Computed values

hybrid DFT (HSE06) gives Tl$_2$ZnSe$_4$ in P1 a computed E$_g$ (direct) of 1.60 eV.

r2SCAN+rVV10 gives YBiO4 in P2/c a volumetric mass density of 7.71 g cm⁻³, a ΔE vs. competing phases of -17 meV per atom and an atomisation energy per atom of 5.33 eV per atom.

the Wannier-Mott model (on r2SCAN's masses and permittivity) gives MgCdSiSe$_4$ in I$\bar{4}$ (remark: by the Wannier-Mott model) a computed E$_b$ of the optical-gap exciton of 0.06 eV.

DFT (r2SCAN) predicts that Cs$_2$Pb$_2$S$_3$ in I2$_1$3 has an average volume per atom of 43 Å^3/atom.

Our DFT code (PBEsol) predicts that Si: silicon with 2 Sb added and 1 Si removed, in charge state +1, structure 4713d8 has an energy relative to the starting structure of 0.28 eV.

DFT (r2SCAN) gives HfCu$_4$In in P$\bar{6}$m2 a formation energy of -0.1 eV per atom.

hybrid DFT (HSE06) predicts that TlSmSe$_2$ in R$\bar{3}$m (remark: 4f levels left out) has a computed E$_g$ (direct) of 2.46 eV and a computed electronic band gap E$_g$ with SOC included of 1.64 eV.

HSE06, with the vacuum from r2SCAN+rVV10 gives ScGa$_3$P$_4$(110) in I$\bar{4}$2m a HSE06 ionisation potential (IP) of 5.90 eV and an electron affinity (EA) from the HSE06 hybrid functional of 3.78 eV.

r2SCAN+rVV10 gives Rb$_4$CuCl$_5$ in C2/m a net magnetic moment μ of 0.0 μ_B/atom.

DFT (r2SCAN) gives Na$_2$Cu$_4$S$_3$ in C2/m a formation energy of -0.6 eV per atom.

DFT (r2SCAN) predicts that MgRhF5 in C2/c has a computed E$_g$ (direct) of 1.75 eV.

DFT (r2SCAN) gives Si4BC4P in P3m1 a formation energy of -0.3 eV per atom.

r2SCAN+rVV10 gives the (001) surface of Tl2BaF4 in I4/mmm a surface energy per unit area of 0.2 J/m2.

DFT (r2SCAN) gives the (331) surface of NaLaPd2 in Fm-3m a surface energy per unit area of 0.7 J/m2.

r2SCAN+rVV10 predicts that K$_3$TaS$_4$ in Pnma has a formation energy of -1.5 eV per atom.

DFT (r2SCAN) gives Bi$_2$MgTiO$_6$(02$\bar{2}$1) in R3 (remark: perhaps lowered by a distortion) a surface energy per unit area of 0.9 J/m2.

VASP (PBEsol) predicts that SnSe:Li (N_Li = 10^19 cm⁻³, T$_{growth}$ = 500 °C, anion share = 1) (remark: in holes, at the solubility limit) has a base-10 logarithm of the doping limit per cm³ of 20.45.

HSE06, with the vacuum from r2SCAN+rVV10 predicts that Si$_3$As$_2$I$_3$(0001) in P$\bar{3}$ has a HSE06 ionisation potential (IP) of 5.78 eV and a depth of the HSE06 conduction band edge below the vacuum level at the most stable surface of 3.49 eV.

DFT (r2SCAN) gives the (001) surface of MoGe2 in Pnma a vacuum work function of 4.7 eV.

r2SCAN+rVV10 gives ZrSn$_3$S$_6$ in Pm a volumetric mass density of 4.21 g cm⁻³ and an atomisation energy per atom of 4.33 eV per atom.

Experimentally, Cr3AlB4 (Pmmm) has a volume of 8.83 Å³/atom (diffraction). DFT (r2SCAN) gives Cr$_3$AlB$_4$ in Pmmm an average volume per atom of 9 Å^3/atom.

In experiments on LaMg3 (Fm-3m), the formation enthalpy is -12.9 kcal/mol (298 K). DFT (r2SCAN) predicts that LaMg$_3$ in Fm$\bar{3}$m has a formation energy of -0.2 eV per atom.

HSE06, with the vacuum from r2SCAN+rVV10 predicts that K$_2$NaP(0001) in P6$_3$/mmc has a HSE06 ionisation potential (IP) for the lowest-energy facet of 2.11 eV and an electron affinity (EA) from the HSE06 hybrid functional of 1.07 eV.

hybrid DFT (HSE06) gives ordered Ba$_{1.5}$Sr$_{0.5}$MgTeO$_6$ in R3m a volumetric mass density of 6.29 g cm⁻³ and a ΔE vs. competing phases of 5 meV per atom.